rhombohedral WMo₃S₄Se₄ (space group R3m, rhombohedral), antimony-on-selenium substitution (next to 3 Mo), site fraction 1/8
functional: r²SCAN+D3(BJ)
substitution energy: 2.10 eV

PdIn2, (010) film, about 7 Å thick ({100} on the underlying tetragonal axes)
functional: DFT-r2SCAN
remark: doubtful
N(E) within ~0.2 eV of EF: 0.321 states/eV per atom

trigonal HfZr₂Ba₃O₉ (space group P3̄m1, trigonal), strontium-on-barium substitution (site 2 of 2), site fraction 1/6
functional: DFT-PBE
substitution energy: 0.23 eV

AlSe (space group C2/m), sheet, 1 layer
functional: rev-vdW-DF2
ionization potential (IP): 5.35 eV

tetragonal Ga₄Sr (space group I4/mmm, tetragonal)
functional: DFT-PBE
N(E) within ~0.2 eV of EF: 0.208 states/eV per atom

orthorhombic TiSi (space group Cmmm, orthorhombic), (100) face, 7.3 Å thick film
functional: RPBE
remark: doubtful: the k-mesh, or the interpolation on it, may be too coarse
N(E) within ~0.2 eV of EF: 0.729 states/eV per atom

trigonal ZnMgO₂ (space group P3m1, trigonal), neutral missing zinc atom (site 2 of 2), 32-site supercell
functional: revPBE+D3(BJ)
net spin magnetic moment per cell: 1.989 Bohr magnetons
max. atomic spin moment ms: 0.376 Bohr magnetons

orthorhombic Pd₂LaP₂ (space group Fmmm, orthorhombic)
functional: DFT (LDA)
N(E) within ~0.4 eV of EF: 0.306 states/eV per atom

Hf3Zr2S10 (space group C2/m)
functional: SevenNet-l3i5+D3(BJ) (machine-learned potential)
Voigt–Reuss–Hill shear modulus: 27.80 GPa
E_Hill: 69.02 GPa
polycrystalline Poisson's ratio ν (Hill average): 0.241

rhombohedral FeCo (space group R3̄m, rhombohedral)
functional: EAM (force field)
mean atomic volume: 11.3 Å3/atom
measured: FeCo (Pm-3m): volume 11.66 Å³/atom (diffraction)

HfZrO4 (space group Pmmn), (100) surface, 5.4 Å film
functional: DFT-PBE
ionization potential (IP): 4.94 eV

rhombohedral AlBiTiScO₆ (space group R3, rhombohedral)
functional: DFT-PBEsol
mean atomic volume: 11.3 Å3/atom

L12 Pt₃Ni (space group Pm3̄m, cubic)
functional: DFT (LDA)
N(E) within ~0.4 eV of EF: 1.479 states/eV per atom
spin polarization near the Fermi level: -23.06 %
max. atomic spin moment ms: 0.608 Bohr magnetons

orthorhombic Ta₂O₅ (space group Pmmn, orthorhombic), (010) face, 6.6 Å thick film
functional: DFT-PBE
EA: 3.70 eV
measured: Ta2O5 (phase not stated): electron affinity 3.3 eV

cubic V (space group Im3̄m, cubic), (110) face, 8.4 Å thick film
functional: DFT-PBE
E_vac − EF: 4.78 eV
measured: V (Im-3m): work function 4.3 eV

rhombohedral Cd₇S₅Se₂ (space group R3m, rhombohedral), neutral interstitial cadmium, 42-site supercell
functional: DFT-PBE
calculated largest Eg near the Fermi energy: 0.319 eV
calculated gap between the highest occupied and lowest unoccupied levels: 0.000 eV